Benchmark for BaSi2 (P6/mmm)

Lattice constant c
- calculated, DFT (PBE): 5.068 Å
- calculated, DFT (PBEsol): 5.003 Å
- calculated, DFT-LDA: 4.976 Å
- calculated, r2SCAN meta-GGA: 5.116 Å
- measured: 4.83 Å (diffraction)

Volume
- calculated, SevenNet-0 (machine-learned potential): 25.66 Å³/atom
- calculated, OFR2: 24.52 Å³/atom
- calculated, PET-OMat-S (machine-learned potential): 25.36 Å³/atom
- calculated, M06-SX: 24.73 Å³/atom
- calculated, DFT-LDA: 23.75 Å³/atom
- calculated, vdW-DF-C09: 24.86 Å³/atom
- calculated, PW91: 25.5 Å³/atom
- calculated, DFT (PBE): 25.61 Å³/atom
- calculated, PET-OMAD-S (machine-learned potential): 24.41 Å³/atom
- calculated, PBE+D3(BJ): 24.11 Å³/atom
- calculated, r2SCAN meta-GGA: 25.04 Å³/atom
- calculated, HSE06 hybrid DFT: 24.7 Å³/atom
- calculated, DFT (PBEsol): 24.17 Å³/atom
- calculated, TM: 24.18 Å³/atom
- measured: 26.87 Å³/atom (diffraction)

Lattice constant a
- calculated, DFT-LDA: 4.058 Å
- calculated, DFT (PBE): 4.184 Å
- calculated, r2SCAN meta-GGA: 4.118 Å
- calculated, DFT (PBEsol): 4.092 Å
- measured: 4.39 Å (diffraction)